Experiment gives YTaO4 (C2/c) an optical gap of 5.0 eV (single crystal, absorption edge from Tauc plots of polarized transmittance). According to HSE06 hybrid DFT, M-YTaO₄ (C2/c, #15) has a calculated lowest direct bandgap of 5.91 eV.

According to r2SCAN meta-GGA, Y₂ZrO₅ (Pnma, #62) has a calculated lowest direct bandgap of 3.70 eV.

According to r2SCAN meta-GGA, BaMg2Sb2O8 (R-3) has a calculated lowest direct bandgap of 2.88 eV.

According to HSE06 hybrid DFT, wurtzite-derived Zn₂PN₃ has a calculated lowest direct bandgap of 4.83 eV.

Experiment gives Ga2Se3 (Cc) a band gap of 1.98 eV (β, 300 K, electrical) and a band gap of 2.04 eV (β, 77 K, indirect, electroabsorption). At the r2SCANh level, beta-Ga₂Se₃ (Cc, #9) shows a calculated lowest direct bandgap of 2.21 eV, a calculated energy gap including spin-orbit interaction of 2.16 eV, a crystal density of 4.98 g/cm^3 and an energy above the lowest-energy combination of other phases of -22 meV per atom.

At the HSE06 hybrid DFT level, LaBiSe3 (Cmcm) shows a calculated lowest direct bandgap of 1.39 eV.

In the lab, As2Se3 (phase not stated) shows a smallest direct gap of 2.2 eV (single crystal, optical absorption and photoconduction). At the HSE06 hybrid DFT level, monoclinic As₂Se₃ shows a calculated lowest direct bandgap of 2.25 eV.

According to HSE06 hybrid DFT, In₂SnSe (I4̄2d, #122) has a calculated lowest direct bandgap of 0.13 eV and a calculated energy gap including spin-orbit interaction of 0.00 eV.

According to HSE06+D3, HgGa₄As₄Se (R3m, #160) has a calculated lowest direct bandgap of 1.14 eV, a calculated energy gap including spin-orbit interaction of 1.02 eV, a crystal density of 6.18 g/cm^3 and an energy above the lowest-energy combination of other phases of 16 meV per atom.

At the HSE06 hybrid DFT level, CuMnBr4 (I-4) shows a calculated lowest direct bandgap of 1.87 eV.

According to HSE06 hybrid DFT, Ti₂GeO₆ (Ibam, #72) has a calculated lowest direct bandgap of 5.67 eV.

At the HSE06 hybrid DFT level, NdAlTeO₆ (P3̄1c, #163) (remark: 4f levels left out) shows a calculated lowest direct bandgap of 5.73 eV.

At the r2SCAN meta-GGA level, Mg₂NbN₃ (C2/c, #15) shows a calculated lowest direct bandgap of 2.33 eV.

According to HSE06+D3, GeAs₄S₇ (P3̄m1, #164) has a calculated lowest direct bandgap of 0.85 eV, a crystal density of 4.30 g/cm^3 and an energy above the lowest-energy combination of other phases of 125 meV per atom.

According to HSE06 hybrid DFT, LiH (Fm3̄m, #225) has a calculated lowest direct bandgap of 3.97 eV.

At the HSE06 hybrid DFT level, K₃AuS₂ (R3̄c, #167) shows a calculated lowest direct bandgap of 3.52 eV, a crystal density of 3.26 g/cm^3 and an energy above the lowest-energy combination of other phases of -60 meV per atom.

At the HSE06 hybrid DFT level, SbSeBr (Pnma, #62) shows a calculated lowest direct bandgap of 2.11 eV.

According to r2SCAN0, Ag₇Hf₆F₃₁ (R3̄, #148) has a calculated lowest direct bandgap of 5.97 eV, a crystal density of 7.43 g/cm^3 and an energy above the lowest-energy combination of other phases of -12 meV per atom.

According to HSE06 hybrid DFT, NaGaS2 (I-42d) has a calculated lowest direct bandgap of 3.81 eV.

At the HSE06+D3 level, Bi4Al2S9 (P-3c1) shows a calculated lowest direct bandgap of 1.38 eV, a crystal density of 5.73 g/cm^3 and an energy above the lowest-energy combination of other phases of 112 meV per atom.

At the HSE06 hybrid DFT level, LiDyOSe (P4/nmm, #129) (remark: 4f levels left out) shows a calculated lowest direct bandgap of 3.53 eV.

At the HSE06 hybrid DFT level, MgInF₅ (C2/c, #15) shows a calculated lowest direct bandgap of 6.93 eV.

At the HSE06 hybrid DFT level, Ba₂ZnSb₂ (Ibam, #72) shows a calculated lowest direct bandgap of 1.02 eV.

In experiments on PbSc2Se4 (orthorhombic), the density is 5.9808 g/cm³ (calculated from X-ray cell). According to HSE06 hybrid DFT, PbSc₂Se₄ (Pnma, #62) has a calculated lowest direct bandgap of 2.20 eV, a calculated energy gap including spin-orbit interaction of 1.74 eV, a crystal density of 5.89 g/cm^3 and an energy above the lowest-energy combination of other phases of 14 meV per atom.